First-principles data

Ag7Zn16In2Al7Te32 (space group Cm), no spin by HSEsol => volumetric mass density 5.59 g/cm³
TlCu3Te3 (space group Cmcm) by r²SCAN => volume 27.0 Å^3/atom
As₂Co₅Ga₃ (space group R-3m, rhombohedral), spin polarization neglected by r2SCAN+rVV10 => volumetric mass density 9.16 g/cm³, crystal binding energy relative to isolated atoms 3.92 eV per atom, electronic density of states at the Fermi level N(E_F) 1.155 per eV per atom
Ba₂K₆SrTe₆ (space group R-3, rhombohedral) by r2SCAN+rVV10 => ΔE_f -1.50 eV per atom
F₆In₂Si (space group C2/m, monoclinic) by r²SCAN => ΔE_f -2.75 eV per atom
AuVO4 (space group C2/c) by r²SCAN => G 18 GPa, modulus of elasticity 46 GPa
CsCu₃O₂ (space group P-3m1, trigonal) by r²SCAN => volume 21.0 Å^3/atom [observed: volume 21.65 Å³/atom (diffraction)]
CuLi₁₅Ni₄O₃₂P₈ (space group P1, triclinic) by r2SCAN+U (remark: the magnetic order is undecided) => magnetization M 0.00 μB/atom
Na3SbO (space group P21), (101) surface by r2SCAN+rVV10 => E_surf 0.55 J m⁻²
Al₈Lu₃Tm (space group P3m1, trigonal) by r²SCAN => G 70 GPa, modulus of elasticity 167 GPa
Co₂Cr₃O₁₂ (space group R-3, rhombohedral) by r²SCAN => magnetization M 0.00 μB/atom
SnGe2 (space group P-3m1) by r²SCAN => computed bandgap energy 0.00 eV
Ca₄Na₂O₁₀ (space group P2₁/c, monoclinic) by HSE => computed minimum direct energy gap 4.67 eV
cubic boron arsenide by HSE => computed minimum direct energy gap 4.12 eV, computed band gap including spin-orbit coupling 1.75 eV, volumetric mass density 5.24 g/cm³, decomposition energy ΔE_d (compound minus competing phases) 14 meV per atom [observed: smallest direct gap 4.12 eV (298 K, ellipsometry), band gap 1.82 eV (zincblende), density 5.22 g/cm³ (zincblende, 300 K)]
CsGaSe₂ (space group I-4m2, tetragonal) by r²SCAN => volume 29.7 Å^3/atom
actinium(III) oxide (Ac₂O₃) (space group P-3m1, trigonal) by r²SCAN => volumetric mass density 9.09 g/cm³, crystal binding energy relative to isolated atoms 6.71 eV per atom [observed: density 9.19 g/cm³ (hexagonal, 293 K)]
CeCoC2 (space group Amm2) by r²SCAN => computed bandgap energy 0.00 eV
InPd (space group Pm-3m, cubic), (110)-oriented surface by LDA => E_surf 1.04 J m⁻²
BiLaSe₄ (space group P4/nmm, tetragonal), (001)-oriented surface by r2SCAN+D4 => E_surf 0.49 J m⁻²
Cd₅ClHOS₅Zn (space group P2₁/m, monoclinic) by HSE06+D3 => volume 21.3 Å^3/atom
Si₂TaTi (space group P2₁/m, monoclinic) by GGA-PBEsol => ΔE_f -0.69 eV per atom
Cu₂S₆SiZn₃ (space group P31m, trigonal), (10-10)-oriented surface, slab: large by the study of adsorption in HSE06 (starting from r2SCAN's structures) => adsorption energy E_ads of CO calculated with the HSE06 hybrid functional -0.47 eV
Cu₄Te₄Ti (space group P-43m, cubic), H interstitial by r2SCAN, against HSE06's band edges => depth of the donor charge transition level from the CBM 1.11 eV, acceptor ionization energy 0.56 eV, deepest defect transition level, from the nearer of the VBM and CBM 0.56 eV
RaMgGe (space group P4/nmm) by r²SCAN => magnetization M 0.00 μB/atom
Ge₆PtY₂ (space group Cmce, orthorhombic) by r²SCAN => bulk modulus B 100 GPa
NaO2 (space group Pnnm), (001) surface by r²SCAN => E_surf 0.32 J m⁻²
bismuth tetroxide (BiO₂) (space group Pna2₁, orthorhombic) by G0W0 with spin-orbit coupling => computed bandgap energy 2.41 eV [observed: BiO2 (C2/c): optical gap 2.0 eV (at an unstated temperature)]
CsP₂RbSn₂ (space group Pmc2₁, orthorhombic) by HSE => computed minimum direct energy gap 1.03 eV, computed band gap including spin-orbit coupling 0.79 eV
Hf₆K₃N₈ (space group P-31m, trigonal) by r²SCAN => bulk modulus B 129 GPa
PdTe₂V (space group Pmna, orthorhombic) by r2SCAN+rVV10 => magnetization M 0.00 μB/atom
AlPtSi (space group Cmce, orthorhombic), (310)-oriented surface by r²SCAN => E_surf 1.61 J m⁻²
S₄TeZn₅ (space group I-4, tetragonal) by r²SCAN => hydrogenic donor binding energy 29.9 meV, a_B* of a hydrogen-like donor 26.1 Å, ε_static (point-charge screening) 9.2